According to HSE06, Sc$_{2}$HfZr$_{2}$Co$_{2}$ (space group P1, triclinic) (ε_[100] = -1%, uniaxial) has a calculated band gap of 0.00 eV.
According to HISS, Nb3Pd (space group Pm-3n) has a lowest optical phonon at the zone centre (negative if imaginary) of 31.54 cm⁻¹.
According to PBEsol, TiPtGe (space group P2$_{1}$/m, monoclinic) (at the lattice parameters of VPtGe) has a density of states within about 0.2 eV of the Fermi level of 0.593 states/eV per atom, a shear modulus (Hill average) of 77.69 GPa, a Young's modulus (Hill average) of 209.6 GPa, a Poisson's ratio (Hill average) of 0.349, a longitudinal speed of sound in a polycrystal of 5.225 km/s and a transverse speed of sound in a polycrystal of 2.517 km/s.
At the HSE06 level, Fe$_{3}$Co$_{3}$Ni (space group I4mm, tetragonal) (biaxially strained by -2.4% in the (110) plane) shows a density of states within about 0.2 eV of the Fermi level of 0.442 states/eV per atom, a spin polarisation near the Fermi level of -60.32 % and a largest spin moment on one atom of 3.195 μB.
According to MACE-MPA-0 (machine-learned potential), brannerite UTi$_{2}$O$_{6}$ has a volume of 12.8 Å³/atom. As measured, UTi2O6 (C2/m) has a volume of 12.45 Å³/atom (diffraction).
At the LDA level, SnGePb$_{10}$ (space group P3m1, trigonal) shows a density of states within about 0.4 eV of the Fermi level of 0.292 states/eV per atom.
At the HSE06 level, K$_{2}$NaGeOF$_{5}$ (space group I4mm, tetragonal) ((110) plane strained biaxially by +2.25%, remaining dimensions unchanged) shows a mean electron effective mass of 0.54 m_e.
At the PBEsol level, Sr2Pd4ZnPb3 (space group P-4m2) shows a calculated band gap of 0.00 eV.
At the PBEsol level, MgY$_{2}$Zn$_{2}$Cd$_{2}$ (space group P$\bar{1}$, triclinic) (P$\bar{1}$ ordered phase, 29% dissimilar pairs) shows a volume of 21.4 Å³/atom.
At the PET-OMat-S (machine-learned potential) level, Mn$_{2}$Ni$_{3}$Ge (space group P6$_{3}$/mmc, hexagonal) shows a lowest optical phonon at the zone centre (negative if imaginary) of 59.63 cm⁻¹.
At the r2SCAN+rVV10 level, rhombohedral graphite (carbon) shows a lattice constant a of 2.457 Å, a lattice constant c of 10.03 Å, a density of 2.283 g/cm³, a mean distance to the nearest neighbour of 1.419 Å, a shortest distance from C to its first shell of neighbours of 1.419 Å and a longest distance from C to its first shell of neighbours of 1.419 Å. In the lab, it shows a = 2.461, c = 10.061 Å (graphite β, rhombohedral, hexagonal axes). In the lab, C (graphite, P63/mmc) shows a density of 2.2 g/cm³ (single crystal).
According to HSE06, LaIrCoO$_{6}$ (space group P312, trigonal) (under an applied pressure of 4 GPa) has a net magnetic moment of 0.33 μB/atom.
At the TASK level, Pb2HgSeTe2 (space group Imm2) shows a density of states within about 0.2 eV of the Fermi level of 0.239 states/eV per atom.
At the LAK level, CrRhNi2 (space group F222) (+2.4% biaxial strain in the (001) plane) shows a net magnetic moment of 0.33 μB/atom.
At the PBEsol level, Cd$_{4}$SSe$_{2}$Te (space group Pmm2, orthorhombic) (under an applied pressure of 2 GPa) shows a mean electron effective mass of 0.06 m_e.
According to PBEsol, Ag$_{3}$Au$_{3}$O$_{4}$ (space group R$\bar{3}$m, rhombohedral) has a volume of 16.0 Å³/atom.
At the HSE06 level, BaSrFe$_{2}$O$_{6}$ (space group P4/mmm, tetragonal) (all spins aligned parallel) shows a largest spin moment on one atom of 3.701 μB.
According to r2SCAN+D3(BJ), NaCl-type zinc(II) sulfide (biaxially strained by -0.8% in the (001) plane) has an energy relative to the unstrained cell of 1.316 meV/atom and a mean in-plane stress, positive in tension of -1.432 GPa.
At the HSE06 level, CsRbCu$_{2}$H$_{4}$ (space group F$\bar{4}$3m, cubic) shows a mean electron effective mass of 0.27 m_e.
According to PBEsol, VMnCoPt (space group Pmmm) (remark: doubtful) has a net magnetic moment of 0.32 μB/atom.
At the r2SCAN+D3(BJ) level, C$_{20}$H$_{10}$N$_{2}$ (space group P$\bar{1}$, triclinic) shows a volume of 9.9 Å³/atom. When it is measured, the volume is 10.24 Å³/atom (100 K, diffraction).
According to RPA@PBEsol, NbRuIr2 (space group P4/mmm) (remark: doubtful: it includes the strain energy of another functional's geometry) has a formation energy of -0.52 eV/atom.
According to AM05+U, Cu$_{2}$NiSnO$_{4}$ (space group P2/m, monoclinic) (++−− spin pattern) has a calculated band gap of 1.01 eV.
According to HSEsol, Ag$_{2}$MgGeSe$_{3}$Te (space group Cm, monoclinic) has a calculated band gap of 0.84 eV.
At the PET-OMat-S (machine-learned potential) level, Mg$_{4}$ZrTaFe$_{2}$Rh$_{8}$ (space group I4/mmm, tetragonal) (remark: without LO-TO splitting) shows a highest zone-center phonon frequency of 346 cm-1.
At the PBEsol level, B2 rhodium aluminide (space group Pm$\bar{3}$m, cubic) (biaxially strained by +2% in the (110) plane) shows a volume of 13.6 Å³/atom.
At the PBEsol level, PtPd$_{2}$Al (space group P4/mmm, tetragonal) shows a bulk modulus of 212 GPa.
According to r²SCAN, MoRuCo (space group P63/mmc) (+2.25% uniaxial strain along [1-100]) has a lattice constant a of 4.216 Å, a lattice constant c of 5.208 Å, a density of 10.77 g/cm³, a mean distance to the nearest neighbour of 2.469 Å, a shortest distance from Ru to its first shell of neighbours of 2.604 Å and a longest distance from Ru to its first shell of neighbours of 2.784 Å.
At the HSE06+D3(BJ) level, ZrTaSe$_{2}$Te$_{2}$ (space group P$\bar{3}$m1, trigonal) (under an applied pressure of 1 GPa) shows a density of states within about 0.2 eV of the Fermi level of 0.372 states/eV per atom.
According to PET-OMat-S (machine-learned potential), RuPtCu2Al2 (space group Fmm2) (remark: without LO-TO splitting) has a highest zone-center phonon frequency of 372 cm-1.
According to PBEsol, Ca4PdO6 (space group R-3c) has a lattice constant a of 9.235 Å, a lattice constant c of 11.15 Å, a density of 4.390 g/cm³ and a mean distance to the nearest neighbour of 2.148 Å.
At the r²SCAN level, ScKS2O8 (space group C2/m) shows a median energy of the optical transitions of 12.41 eV.